Calculated properties

Formula; Space group; Case; Theory; Result; experiment
Th3N4; R-3m; -; hybrid DFT (HSE06); theoretical band gap 2.36 eV; band gap 1.7 eV
BaAgCuS2; I-4m2; -; hybrid DFT (HSE06); theoretical least direct gap 2.04 eV; -
SbCl2F3; Cm; -; DFT (r2SCAN); volume 22.7 Å³/atom; SbCl2F3 (P21/c): volume 22.25 Å³/atom (diffraction)
Fe6NiGa; Fm-3m; -; DFT (r2SCAN); magnetic moment 2.10 μB/atom; -
Hf3Rh2C2; I4/mmm; -; DFT (r2SCAN); volume 14.2 Å³/atom; -
U2O5 (diuranium pentoxide); Cmmm; -; r2SCAN+rVV10; magnetic moment 0.00 μB/atom; -
Ba2YGaTe5; Cmc21; -; hybrid DFT (HSE06); theoretical band gap 1.08 eV; band gap 1.08 eV (powder, diffuse reflectance)
KBa2CrTe5; Amm2; -; r2SCAN+rVV10; formation energy -1.27 eV/atom; -
USbSe; P4/nmm; -; DFT (PBEsol); energy to lift an f electron into the empty bands, in the Hubbard-I limit 1.0 eV; -
KBF4 (potassium tetrafluoroborate); F-43m; -; hybrid DFT (HSE06); magnetic moment 0.00 μB/atom; -
MgO3(O2); Pmm2; -; DFT (r2SCAN); formation energy -0.62 eV/atom; -
K3La2Ta3O12; P1; -; DFT (r2SCAN); magnetic moment 0.00 μB/atom; -
YSbO4; P2/c; -; DFT-LDA; magnetic moment 0.00 μB/atom; -
AgFeCrS3; Cm; -; r2SCAN+rVV10; theoretical least direct gap 0.53 eV; -
CeMg2Ni; Cmcm; -; DFT (r2SCAN); formation energy -0.17 eV/atom; -
Sc2TcO5; C2/c; -; DFT (r2SCAN); "density 4.72 g/cm³; energy above competing phases 33 meV/atom; cohesive energy 6.57 eV/atom"; -
Zr4Re7Si6; Im-3m; no spin; DFT (r2SCAN); "shear modulus 81 GPa; Young's modulus 218 GPa"; -
AlB4O6N; P63mc; -; DFT (r2SCAN); magnetic moment 0.00 μB/atom; -
Tl2AgBSe4; P-1; -; r2SCAN+rVV10; volume 24.9 Å³/atom; -
Hf2Br3Cl3; P-62m; -; hybrid DFT (HSE06); theoretical band gap 0.00 eV; -
W2B (ditungsten boride); Pnma; -; DFT (PBE); formation energy -0.18 eV/atom; W2B (tetragonal C16 CuAl2-type, I4/mcm): formation enthalpy -65.3 kJ/mol (298 K)
Rb3LiBe4As4; Cm; -; r2SCAN+rVV10; bulk modulus 25 GPa; -
ordered CoGe0.25Si0.75; R3; -; DFT (PBE); magnetic moment 0.00 μB/atom; -
CoO(OH) (cobalt oxyhydroxide); P21/c; -; r2SCAN+U+rVV10; formation energy -1.16 eV/atom; -